DFT results

With rev-vdW-DF2, we obtain for TiGa (Pm-3m) a volume of 15.6 Å³/atom. With EAM (force field), we obtain for AgAl3 (I4/mmm) a volume of 16.7 Å³/atom. With BLYP, we obtain for CaCN2 (R-3m) a volume of 15.3 Å³/atom. Experimentally, it has a volume of 14.54 Å³/atom (diffraction). Calculations on MgZnO2 (R-3m) with LDA yield a volume of 9.2 Å³/atom.